Simulation summary

## lithium orthotantalate (Li3TaO4) [#31], +1% axial strain in the [001] direction
DFT-r2SCAN results
calculated band gap: 6.04 eV
observed: unstrained Li3TaO4 (alloy, Fm-3m): band gap = 4.65 eV

## tetragonal SrSnO3 [I4/mcm], at 2.5 GPa
r2SCAN+rVV10 results
calculated band gap: 2.62 eV
observed: SrSnO3 (Pnma) at ambient pressure: band gap = 4.1 eV

## Pd2CoFe [#65]
PW91 results
calculated band gap: 0.00 eV

## rutile TiO2 [P42/mnm], -0.8% uniaxial strain along [001]
r2SCANh results
calculated band gap: 3.04 eV
observed: unstrained TiO2 (rutile, P42/mnm): band gap = 3.0 eV (direct)

## Al2Ga4SbPAs4 [#5], +1% biaxial strain parallel to (001)
GLLB-SC results
calculated band gap: 1.14 eV

## TaNbTe4 [P-6m2], +1% biaxial strain in the (0001) plane
optB88-vdW results
calculated band gap: 0.00 eV

## fluorite-type Ga2Au
LDA (VWN)+SOC results
calculated band gap: 0.00 eV
observed: band gap = 0 eV (CaF2 type, a metal, no gap)

## HgMgSe2 [#160], +2% biaxial strain parallel to (10-10)
GW (G0W0@PBE) results
calculated band gap: 0.79 eV